Simulation summary

AlNO₄ in P3₁21, No. 152 by MACE-MPA-0+D3(BJ) (machine-learned potential) => volume 10.0 Å3/atom
AlB2-type scandium diboride in P6/mmm, No. 191, -0.5% uniaxial strain along [1-100] by GGA-PBEsol => volume 9.8 Å3/atom [lab value: unstrained ScB2 (P6/mmm): volume = 10.08 Å³/atom (diffraction)]
Pt₃NiGe₂Si₂ in Pm, No. 6, -4.5% biaxial strain in the (001) plane by GGA-PBE => volume 14.8 Å3/atom
W3NbS7Se in P3m1 by rev-vdW-DF2 => volume 18.6 Å3/atom
ordered Ga₀.₇₅In₀.₂₅Sb in Cm, No. 8 by GGA-PBE => volume 31.6 Å3/atom
YInSi2O7 in C2 by r²SCAN => volume 12.5 Å3/atom
ordered TiSe₁.₅Te₀.₅ in P3m1, No. 156, -0.5% biaxial strain in the (0001) plane by PBE+D3(BJ) => volume 22.2 Å3/atom
HfZrC2O8 in I-4m2, at 1.5 GPa by GGA-PBEsol => volume 9.2 Å3/atom
ordered HgS₀.₂Te₀.₈ in R3m, No. 160 by PET-OMat-S (machine-learned potential) => volume 34.9 Å3/atom
BC8 tin by rev-vdW-DF2 => volume 34.0 Å3/atom [lab value: Sn (I41/amd): volume = 27.05 Å³/atom (diffraction)]
ordered Si₀.₅Ge₀.₁₂₅Sn₀.₃₇₅ in R3m, No. 160, -0.8% biaxial strain in the (0001) plane by GGA-PBEsol => volume 25.0 Å3/atom
rosiaite (lead metaantimonate), at 4.5 GPa by revPBE => volume 14.7 Å3/atom [lab value: PbSb2O6 (P-31m) at ambient pressure: volume = 14.54 Å³/atom (diffraction)]
K₂Au₃ in Immm, No. 71, +3.6% biaxial strain in the (001) plane by PET-MAD-S 1.6 (machine-learned potential) => volume 28.5 Å3/atom [lab value: unstrained K2Au3 (Immm): volume = 27.04 Å³/atom (diffraction)]
C14 ZrMn₂ by MACE-MPA-0 (machine-learned potential) => volume 14.5 Å3/atom
SiO₂ (silica) in C2/c, No. 15 by GGA-PBE => volume 15.5 Å3/atom [lab value: volume = 17.22 Å³/atom (diffraction)]
3R-tantalum disulfide by PBE+D3(BJ) => volume 18.7 Å3/atom [lab value: TaS2 (Fmm2): volume = 35.06 Å³/atom (diffraction)]